DFT results

Q: What does PET-OMat-S+D3(BJ) (machine-learned potential) give for Mo₂S₃Te [P3m1] (ε_[0001] = +1.5%, uniaxial)?
A: The lowest ω_opt(Γ) (< 0 if imaginary) is 27.51 1/cm.

Q: What does DFT-PBEsol give for AuTe₂I [Pmma] ((001)-plane biaxial strain: +2.4%, cell clamped out of plane)?
A: The computed bandgap is 0.00 eV.

Task: estimate the MACE-MPA-0+D3(BJ) (machine-learned potential) result for MgH₄ZnO₄ [P2/m] (-1.2% (100) biaxial strain).
Answer: mean atomic volume 7.9 A^3/atom

Q: What does DFT-PBE give for TiHfSi₄ [Amm2] (-1% (010) biaxial strain)?
A: The largest Si–ligand distance in the first coordination shell is 2.797 Å and the (010) out-of-plane strain is 0.728 %.

Q: What does rigid-ion Morse (force field) give for Mg2Zn5O7 [Cm] (+2.4% biaxial strain in the (001) plane, other dimensions held)?
A: The E(ε) − E(0) is 12.84 meV/atom and the average in-plane normal stress (+ tensile, − compressive) is 6.893 GPa.

Q: What does DFT-PBEsol give for HgSnS₂ [R-3m]?
A: The mean atomic volume is 21.8 A^3/atom.

Q: What does GLLB-SC give for tetragonal zircon VBiO₄ [I4₁/amd] (under 3 GPa pressure)?
A: The computed direct band gap is 3.499 eV.

Measurements on unstrained YSi2 (P6/mmm) find a volume of 17.71 Å³/atom (diffraction).
Q: What does PET-OMAD-S (machine-learned potential) give for hexagonal YSi₂ (+1% (0001) biaxial strain)?
A: The mean atomic volume is 18.8 A^3/atom.

Task: estimate the DFT-PBEsol result for AlAuTe₂ [R3m].
Answer: heat of formation -0.16 eV/atom

Q: What does DFT-PBE give for Al₂NP [P3m1] (+1.5% (0001) biaxial strain)?
A: The computed bandgap is 0.00 eV.

Task: estimate the DFT-r2SCAN result for Ta₂Ni₂SrO₉ [Cmc2₁].
Answer: max. atomic spin moment m_s 1.230 μ_B

Task: estimate the DFT-PBE result for CdZnSc4O8 [F-43m].
Answer: heat of formation -2.87 eV/atom

Task: estimate the PBE+D3(BJ) result for PbCaH₄ [P-6m2].
Answer: DOS within ~0.2 eV of E_F 0.054 states/eV per atom

Task: estimate the DFT-r2SCAN result for B2 ZnY [Pm-3m] (remark: without LO-TO splitting).
Answer: highest Γ-point phonon frequency 149 1/cm

Task: estimate the DFT-PBEsol result for Co₄YB [P6/mmm].
Answer: heat of formation -0.33 eV/atom

Q: What does DFT-r2SCAN give for In₄YN₅ [C2/m] (remark: without LO-TO splitting)?
A: The highest Γ-point phonon frequency is 579 1/cm.